Simulation summary

YNi2B2C (I4/mmm) | PBE+D3 | volume: 10.6 Å³/atom
YCu2 (Imma) | rev-vdW-DF2 | lattice constant a: 4.251 Å | lattice constant b: 6.796 Å | lattice constant c: 7.335 Å; vs measured: a = 4.308, b = 6.891, c = 7.303 Å (diffraction, on the paper's own axes)
hexavanadium tridecaoxide (#12) | r²SCAN+U | spin moment of V: 0.80 μB | spin moment of O: 0.18 μB
Cs2ZnSn3Se8 (#19) | r²SCAN+D4 | volume: 33.1 Å³/atom; vs measured: volume 32.44 Å³/atom (293 K, diffraction)
LaPd2As2 (#139) | LDA | energy of formation: -0.95 eV/atom
cubic pyrochlore Cd2Re2O7 | PBE0 | net moment: 0.36 μB/atom
lanthanum calcium oxyborate (#8) | PBE+D3 | theoretical least direct gap: 4.45 eV
rutile manganese(II) fluoride | revPBE+D3 (remark: D3 may have made this false) | highest phonon at Γ with LO-TO splitting: 466 cm⁻¹
CaCuP2O7 (#14) | HSEsol | lattice constant a: 5.191 Å | lattice constant b: 7.995 Å | lattice constant c: 13.178 Å | cell angle β: 111.23 degrees
tetragonal CsAuI3 perovskite (I4/mmm) | BEEF-vdW | volume: 46.7 Å³/atom; vs measured: volume 41.49 Å³/atom (297 K, diffraction)
β-gallium(III) selenide (#9) | revTPSS | volume: 25.1 Å³/atom; vs measured: volume 24.56 Å³/atom (diffraction)
antifluorite rubidium monoxide | PBEsol | volume: 25.0 Å³/atom; vs measured: volume 25.52 Å³/atom (diffraction)
TlSe-type thallium indium ditelluride | PBE0 | theoretical least direct gap: 1.80 eV
LiBa4Ta3O12 (P63mc) | LDA | energy of formation: -3.33 eV/atom
SrHI3O9 (#14) | PBE | volume: 16.1 Å³/atom
phenacite (beryllium silicate) | r2SCAN | energy of formation: -3.01 eV/atom; vs measured: formation enthalpy -2117 kJ/mol, or -3.134 eV/atom (298 K)